Ti2NbN3 in I4/mmm, +1.5% biaxial strain in the (001) plane by LAK -> density of states N(E) averaged over approximately EF ± 0.2 eV 0.443 states/eV per atom
TbYAl4 in P6/mmm by DFT-PBE -> density of states N(E) averaged over approximately EF ± 0.2 eV 1.760 states/eV per atom, spin polarization P close to the Fermi level -75.88 %, largest on-site spin moment 5.966 μ_B
CuInO2 in P4mm, at 8 GPa by LAK -> density of states N(E) averaged over approximately EF ± 0.2 eV 0.261 states/eV per atom, mean Fermi speed 6.239 10⁵ m/s
FeNiP2Br2 in Pm, at 6 GPa by r²SCAN+rVV10 -> density of states N(E) averaged over approximately EF ± 0.2 eV 0.505 states/eV per atom
tetragonal TiCo2Al in P4/mmm by DFT (r2SCAN) -> density of states N(E) averaged over approximately EF ± 0.2 eV 0.298 states/eV per atom, mean Fermi speed 4.591 10⁵ m/s, spin polarization P close to the Fermi level 94.64 %, G_Hill 112.1 GPa, Young's modulus (Voigt–Reuss–Hill average) 277.6 GPa, elastic tensor component C11 337.2 GPa
monoclinic NbTi2Si2Ge in P2/m, +1.5% (001) biaxial strain by DFT-PBEsol -> density of states N(E) averaged over approximately EF ± 0.2 eV 0.579 states/eV per atom, elastic strain energy 4.376 meV atom⁻¹, mean biaxial stress (tension positive) 3.254 GPa
cubic TiMo6Al in Pm-3 by DFT-PBE -> density of states N(E) averaged over approximately EF ± 0.2 eV 0.718 states/eV per atom
trigonal Ti2NbCN2 in P3m1 by AM05 -> density of states N(E) averaged over approximately EF ± 0.2 eV 0.389 states/eV per atom
monoclinic GeSiCSn in Cm, [001] axis strained by +1.5%, remaining dimensions unchanged by DFT-PBE -> density of states N(E) averaged over approximately EF ± 0.2 eV 0.283 states/eV per atom
tetragonal Bi2RuFeO6 in P4/mmm by DFT (r2SCAN) -> density of states N(E) averaged over approximately EF ± 0.2 eV 0.239 states/eV per atom, spin polarization P close to the Fermi level -59.08 %, largest on-site spin moment 3.980 μ_B
orthorhombic ZrTi3N4 in Cmmm, -1.6% (001) biaxial strain by DFT (r2SCAN) -> density of states N(E) averaged over approximately EF ± 0.2 eV 0.391 states/eV per atom, elastic strain energy 9.878 meV atom⁻¹, mean biaxial stress (tension positive) -9.703 GPa
Ni in Fm-3m by DFT-PBE -> density of states N(E) averaged over approximately EF ± 0.2 eV 1.608 states/eV per atom, mean Fermi speed 2.921 10⁵ m/s, spin polarization P close to the Fermi level -78.95 %, largest on-site spin moment 0.644 μ_B, G_Hill 93.23 GPa, Young's modulus (Voigt–Reuss–Hill average) 240.8 GPa; vs observed: ordered moment = 0.6 μB (for Ni, reduced to saturation at 0 K), shear modulus = 76 GPa (typical value), Young's modulus = 214 GPa (293 K)